Computed values

hexagonal Fe$_{3}$Sn
functional: LDA
magnetic moment: 1.6 μB per atom
experimental value: saturation moment per atom = 1.7 μB (single crystal, 2 K, SQUID magnetometry)

ScBiFe$_{2}$O$_{6}$ [R3]
functional: RPBE
magnetic moment: 0.6 μB per atom

Fe2Co3Ni3 [Pmmm]
functional: WC
magnetic moment: 1.5 μB per atom

CsLiCoF$_{4}$ [P4/mmm], pressurized to 1.5 GPa
functional: r2SCAN
magnetic moment: 0.0 μB per atom

FeMo$_{2}$ [P-3m1], P-3m1 chemical order, 50% hetero-pairs
functional: LDA
magnetic moment: 0.8 μB per atom

zircon-type TmVO$_{4}$, under uniaxial strain of +2% in the [110] direction
functional: PBE
magnetic moment: 0.3 μB per atom

CrTaC$_{2}$ [R-3m], AFM, alternating (0001) planes
functional: PBEsol
magnetic moment: 0.0 μB per atom

MnNiP [P-62m]
functional: revTPSS
magnetic moment: 0.7 μB per atom

Na$_{4}$CuPdF$_{8}$ [P-1], under biaxial strain of -1.2% in the (001) plane
functional: HSE06
magnetic moment: 0.1 μB per atom

Mn$_{2}$PtPd [Pmmm], under uniaxial strain of +2.4% in the [100] direction
functional: PBEsol
magnetic moment: 0.0 μB per atom

Zn$_{4}$InMnO$_{7}$ [P6$_{3}$/mmc]
functional: r2SCAN
magnetic moment: 0.3 μB per atom

ZnEu2B6O12 [R-3]
functional: PBE+U
magnetic moment: 0.7 μB per atom

CoAg$_{2}$Cu [R3m], -3% strain along [0001], no Poisson relaxation
functional: LDA
magnetic moment: 0.4 μB per atom

ZrCr$_{2}$MoN$_{4}$ [P3m1]
functional: r2SCAN
remark: not the ground state
magnetic moment: 0.7 μB per atom

half-Heusler ErNiSb
functional: SCAN
magnetic moment: 1.0 μB per atom

NiO [Cmc2$_{1}$]
functional: PBE
magnetic moment: 0.0 μB per atom